Calculated properties

PET-OMat-S (machine-learned potential) predicts that Ti₂SiV (space group P4/mmm) (remark: without LO-TO splitting) has an ω_max(Γ) of 343 1/cm.

PBE gives MgSnN₂ (space group P3m1) (remark: without LO-TO splitting) an ω_max(Γ) of 639 1/cm.

SevenNet-0 (machine-learned potential) gives a nanosheet of GeSSe (remark: without LO-TO splitting) an ω_max(Γ) of 311 1/cm.

PBE predicts that FeNi₂Sn₃ (space group Cmmm) (remark: without LO-TO splitting) has an ω_max(Γ) of 261 1/cm.

CHGNet 0.3.0 (machine-learned potential) gives NaYAsBr (space group P4/mmm) ((001)-plane biaxial strain: -2%) (remark: without LO-TO splitting) an ω_max(Γ) of 163 1/cm.

MACE-MPA-0 (machine-learned potential) predicts that Pb₂HfSnO₆ (space group P4/mmm) (remark: without LO-TO splitting) has an ω_max(Γ) of 716 1/cm.

PET-OMat-S (machine-learned potential) predicts that Ga₂AlAs₃ (space group Imm2) ((001)-plane biaxial strain: +4.5%) (remark: without LO-TO splitting) has an ω_max(Γ) of 319 1/cm.

PBE predicts that TiN (space group Fm3̄m) (lattice parameters set to ZrN values) (remark: without LO-TO splitting) has an ω_max(Γ) of 238 1/cm.

PBEsol gives TeSO₆ (space group R3̄) (remark: without LO-TO splitting) an ω_max(Γ) of 773 1/cm.

PET-OMat-S (machine-learned potential) gives a nanosheet of GeSe (in-plane εxx = εyy = +1.5%) (remark: without LO-TO splitting) an ω_max(Γ) of 235 1/cm.

PET-OMat-S+D3(BJ) (machine-learned potential) gives β-Sn3N4 (space group P63/m) (remark: without LO-TO splitting) an ω_max(Γ) of 756 1/cm.

GFN1-xTB (tight binding) predicts that Mo3ReS8 (space group P-6m2) (remark: doubtful: it relaxed to a cell whose proportions differ from the given one's by over 8%; without LO-TO splitting) has an ω_max(Γ) of 403 1/cm.

PBE gives a nanosheet of WSSe (remark: without LO-TO splitting) an ω_max(Γ) of 409 1/cm.

PET-OMat-S (machine-learned potential) gives TmAs (space group Fm-3m) (on the lattice of TmSb) (remark: without LO-TO splitting) an ω_max(Γ) of 84 1/cm.

GFN1-xTB (tight binding) gives ordered Si₀.₅Ge₀.₅ (space group Pmma) (at 1.5 GPa) (remark: without LO-TO splitting) an ω_max(Γ) of 450 1/cm. When Si0.5Ge0.5 (diamond-type random alloy, Fd-3m) is measured, the highest zone-centre phonon is 490 cm⁻¹ (film, 300 K, Raman scattering).

PET-OMat-S (machine-learned potential) gives ScPb₂TaO₆ (space group Amm2) ((001)-plane biaxial strain: +1%) (remark: without LO-TO splitting) an ω_max(Γ) of 700 1/cm. In the lab, unstrained ScPb2TaO6 (Fm-3m) shows a highest zone-centre phonon of 830 cm⁻¹ (Raman scattering).

PBE gives ordered Mg₀.₅Zn₀.₅O (space group Pmn2₁) (uniaxial strain ε = -2% along [010]) (remark: without LO-TO splitting) an ω_max(Γ) of 535 1/cm.

MACE-MPA-0 (machine-learned potential) gives Pb₂ZrTaO₆ (space group P4/mmm) (remark: without LO-TO splitting) an ω_max(Γ) of 602 1/cm.

LDA predicts that Sr₃ZrTi₂O₉ (space group Cmmm) (remark: without LO-TO splitting) has an ω_max(Γ) of 851 1/cm.

LDA gives MgBe₂P₂ (space group P3̄m1) (uniaxial strain ε = -1.6% along [112̄0]) (remark: without LO-TO splitting) an ω_max(Γ) of 547 1/cm.

PBEsol gives ordered GeSe₀.₅Te₀.₅ (space group P4/mmm) (at 1 GPa) (remark: without LO-TO splitting) an ω_max(Γ) of 111 1/cm.

SevenNet-0 (machine-learned potential) gives Ag₃Pd₃Sn₂ (space group Pm) (remark: without LO-TO splitting) an ω_max(Γ) of 155 1/cm.

CHGNet 0.3.0 (machine-learned potential) gives CuGaW₂O₈ (space group P2) (remark: without LO-TO splitting) an ω_max(Γ) of 756 1/cm.

PBE gives wurtzite GaN (space group P6₃mc) ((112̄0)-plane biaxial strain: -1.5%) (remark: without LO-TO splitting) an ω_max(Γ) of 680 1/cm. Experimentally, unstrained GaN (P63mc) has a highest zone-centre phonon of 692 cm⁻¹ (300 K, inelastic x-ray scattering).